SiGe (P3m1), ε_[0001] = -1%, uniaxial
functional: GGA-PBEsol
remark: without LO-TO splitting
top optical phonon: 479 cm⁻¹
lab value: Si0.5Ge0.5 (diamond-type random alloy, Fd-3m): highest zone-centre phonon 490 cm⁻¹ (film, 300 K, Raman scattering)

TlCdCl3 (Pm-3m)
functional: vdW-DF-C09
remark: without LO-TO splitting
top optical phonon: 279 cm⁻¹

Pt₂S₂SeTe (P3m1)
functional: r²SCAN+rVV10
remark: without LO-TO splitting
top optical phonon: 278 cm⁻¹

AlBNSb (P6̄m2)
functional: PET-MAD-S 1.6+D3(BJ) (machine-learned potential)
remark: without LO-TO splitting
top optical phonon: 953 cm⁻¹

Cu₂GaVSe₄ (I4̄)
functional: PET-OMat-S (machine-learned potential)
remark: without LO-TO splitting
top optical phonon: 278 cm⁻¹

α-molybdenum disilicide (I4/mmm)
functional: GGA-PBE
remark: without LO-TO splitting
top optical phonon: 425 cm⁻¹
lab value: highest zone-centre phonon 440 cm⁻¹ (Raman scattering)

LiAlCo₄Se₈ (F4̄3m)
functional: GGA-PBEsol
remark: without LO-TO splitting
top optical phonon: 364 cm⁻¹

Ga7AlAs6Sb2 (Pm)
functional: GFN1-xTB (tight binding)
remark: without LO-TO splitting
top optical phonon: 347 cm⁻¹

Ga₂TeSe, two-dimensional crystal, biaxial in-plane strain ε = +1%
functional: PET-OMat-S (machine-learned potential)
remark: without LO-TO splitting
top optical phonon: 274 cm⁻¹

SnGeO₄, two-dimensional crystal, uniaxially strained by +1.6% along a shortest lattice vector
functional: rigid-ion Morse (force field)
remark: without LO-TO splitting
top optical phonon: 788 cm⁻¹

NiAs-type MnSe (P63/mmc)
functional: PBE+U
remark: without LO-TO splitting
top optical phonon: 219 cm⁻¹

Pt2Ni3Cu5 (C2/m)
functional: EAM (force field)
remark: without LO-TO splitting
top optical phonon: 289 cm⁻¹

antifluorite magnesium silicide, in the Mg₂Ge lattice
functional: GGA-PBE
remark: without LO-TO splitting
top optical phonon: 259 cm⁻¹
lab value: unstrained Mg2Si (Fm-3m): highest zone-centre phonon 266.9 cm⁻¹ (300 K, infrared-active TO mode)

Pb₂SSe (R3̄m), under biaxial strain of +4.5% in the (0001) plane, other dimensions fixed
functional: PET-MAD-S 1.6 (machine-learned potential)
remark: without LO-TO splitting
top optical phonon: 168 cm⁻¹

Al2NP (R3m), +1% uniaxial strain along [1-100], other dimensions held
functional: r²SCAN
remark: without LO-TO splitting
top optical phonon: 658 cm⁻¹

InGaN2 (P3m1), +1.2% uniaxial strain along [0001]
functional: PET-OMAD-S+D3(BJ) (machine-learned potential)
remark: without LO-TO splitting
top optical phonon: 649 cm⁻¹